Simulation summary

When ordered In$_{0.75}$Ga$_{0.25}$As (Amm2) is calculated with PBEsol, the lattice constant a is 4.235 Å, the lattice constant b is 10.46 Å, the lattice constant c is 10.22 Å, the density is 5.240 g/cm³, the mean distance to the nearest neighbour is 2.551 Å and the mean distance from As to its 4 nearest neighbours is 2.598 Å. When a silicon dopant on an arsenic site (Si$_{\mathrm{As}}$) (site 3 of 3) in Al$_5$BN$_3$As$_3$ (P3m1) (1-in-12 replacement) is calculated with r2SCAN, the lattice constant a is 3.399 Å, the lattice constant c is 17.46 Å, the mean distance from the doped site to its 4 nearest neighbours is 2.333 Å and the change in volume per atom is -0.625 %. When Ba2P (Cmce) is calculated with PBEsol, the lattice constant a is 4.570 Å, the lattice constant b is 7.854 Å and the lattice constant c is 16.02 Å. We ran PBEsol on hcp Fe (P63/mmc) and found that its lattice constant a is 2.428 Å and its lattice constant c is 3.844 Å. We ran r2SCAN on Ti4GeN2O (Amm2) and found that its lattice constant a is 11.43 Å, its lattice constant b is 3.016 Å, its lattice constant c is 5.235 Å, its density is 5.672 g/cm³, its mean distance to the nearest neighbour is 2.167 Å and its mean distance from Ge to its 12 nearest neighbours is 2.871 Å. In experiments on Ce2Fe2O3S2 (I4/mmm), a = 4.012, c = 17.689 Å (powder X-ray diffraction). We ran PBEsol on Ce$_2$Fe$_2$O$_3$S$_2$ (I4/mmm) and found that its lattice constant a is 3.892 Å, its lattice constant c is 16.21 Å, its density is 6.817 g/cm³, its mean distance to the nearest neighbour is 2.233 Å and its shortest distance between two atoms is 1.946 Å. We ran PBEsol on Fe2PdNi6 (C2/m) and found that its lattice constant a is 7.920 Å, its lattice constant b is 3.535 Å, its lattice constant c is 7.520 Å, its density is 9.474 g/cm³, its mean distance to the nearest neighbour is 2.448 Å and its β of the conventional cell is 108.3 °. When a cobalt dopant on a silicon site (Co$_{\mathrm{Si}}$) in VSi$_2$ (P3$_2$12) (1-in-18 replacement) is calculated with r2SCAN, the lattice constant a is 4.523 Å, the lattice constant c is 6.332 Å, the mean distance from the doped site to its 10 nearest neighbours is 2.517 Å and the change in volume per atom is -0.224 %.